First-principles data

According to PBEsol+U, SnTiBa2O6 (space group Amm2) has an atomic volume of 13.6 Å³/atom.
At the DFT-PBE level, platinum monogermanide (space group P213) shows an atomic volume of 16.8 Å³/atom. As measured, PtGe (Pnma) has a volume of 16.14 Å³/atom (diffraction).
According to GFN1-xTB (tight binding), ordered WS0.75Se1.25 (space group P3m1) (ordered P3m1 structure with 25% unlike-atom pairs) has an atomic volume of 18.1 Å³/atom.
According to DFT (LDA), LiH (space group Fm-3m) (+3% uniaxial strain along [110]) has an atomic volume of 7.9 Å³/atom. Experimentally, unstrained LiH (Fm-3m) has a volume of 8.45 Å³/atom (diffraction).
According to EAM (force field), Ag4CuAl5 (space group P-6m2) (at 1.5 GPa) (remark: doubtful: it relaxed to a cell whose proportions differ from the given one's by over 8%) has an atomic volume of 16.1 Å³/atom.
At the GFN1-xTB (tight binding) level, CuAu-ordered GaAs0.5P0.5 (space group P-4m2) (biaxially strained by -3% in the (001) plane) shows an atomic volume of 22.4 Å³/atom.
At the DFT (LDA) level, ZrMoSe4 (space group P-6m2) shows an atomic volume of 21.2 Å³/atom.
At the DFT-PBE level, Zr5CuPb3 (space group P63/mcm) (+1% biaxial strain in the (0001) plane) shows an atomic volume of 22.4 Å³/atom.
At the DFT-r2SCAN level, Ta2HfVC2 (space group Amm2) (6 GPa) shows an atomic volume of 13.2 Å³/atom.
According to PET-OMat-S (machine-learned potential), Hf4CN3 (space group R-3m) (uniaxial strain ε = +2% along [0001]) has an atomic volume of 12.0 Å³/atom.
At the DFT-PBE level, Cr2NaK3O8 (space group P-3m1) (4.5 GPa) shows an atomic volume of 14.8 Å³/atom. As measured, Cr2NaK3O8 (P-3m1) at ambient pressure has a volume of 15.97 Å³/atom (diffraction).
According to DFT (LDA), PtSnHfSe6 (space group P3m1) (uniaxial strain ε = +1% along [1-100]) has an atomic volume of 22.9 Å³/atom.